Computed values

K2NaNF6 (Fm-3m) / r2SCAN+D3(BJ) / lowest q = 0 optical phonon frequency ν_opt (minus sign if imaginary) 77.86 cm⁻¹ / average ε_∞ 2.635 / long-wavelength refractive index n_∞ averaged over polarisation directions 1.623 / birefringence Δn (n_e − n_o) 0.000
indium vanadium fluoride In₂VF₆ (#12), spins ferromagnetic / LDA+U / magnetic moment 0.1 μB per atom
Ba₂Ir₃Pt intermetallic (#15) / BLYP / DOS near E_F (about ±0.4 eV) 0.907 states/eV per atom
scandium bismuth oxide ScBiO₄ (#65), +0.5% biaxial strain in the (010) plane / DFT-LDA / average volume per atom 13 Å^3/atom
Sc₂Co₃Al intermetallic (#194), on the lattice of Sc2Co3In / WC / calculated E_gap 0.0 eV
CrPt₂In intermetallic (#123), -1.2% biaxial strain in the (001) plane / r2SCANh / maximum atom-resolved spin moment 3.856 Bohr magnetons
B₆Bi (#166) / r2SCAN meta-GGA / formation energy per atom 0.2 eV per atom
NbS₇TeW₃ (#156) / GFN1-xTB (tight binding) / lowest q = 0 optical phonon frequency ν_opt (minus sign if imaginary) 10.55 cm⁻¹
zirconium iron nickel antimonide Zr₄FeNiSb₂ (#6) / DFT-LDA (remark: doubtful: it includes the strain energy of another functional's geometry) / formation energy per atom -0.5 eV per atom
yttrium platinum germanide YPt₂Ge₂ (#129), at 6 GPa / r2SCAN meta-GGA (remark: doubtful: the cell's symmetry or starting geometry may have kept it from a lower structure) / average volume per atom 18 Å^3/atom
tin platinum selenide Sn₃Pt₂Se₁₀ (#164), -2% biaxial strain in the (0001) plane / rev-vdW-DF2 / calculated E_gap 0.0 eV
Ge₄Pt₃Si (#6) / DFT-LDA (remark: doubtful: it includes the strain energy of another functional's geometry) / formation energy per atom -0.3 eV per atom
silver tantalate (#12) / r2SCAN meta-GGA / 50th-percentile optical transition energy 7.426 eV
Nb₅MnRh₄ intermetallic (#123) / r2SCAN+rVV10 / average volume per atom 15 Å^3/atom
21H-SiC (P3m1) / r2SCAN+D3(BJ) / average volume per atom 10 Å^3/atom [lab value: SiC (R3m): volume 10.33 Å³/atom (diffraction)]
Hf6PtSn (P-3) / r2SCAN-L (remark: doubtful: it includes the strain energy of another functional's geometry) / formation energy per atom -0.4 eV per atom